Simulation summary

1. TiPd3 in No. 59, -1.5% biaxial strain parallel to (001): MEAM (force field) mean atomic volume 14.7 Å3/atom; vs lab value: unstrained TiPd3 (Pm-3m): volume = 13.94 Å³/atom (diffraction)
2. In2BiAs in No. 115, same cell size and shape as In2BiSb: r2SCAN mean NN distance 2.843 Å, average distance from the As site to its 4 nearest neighbors 2.800 Å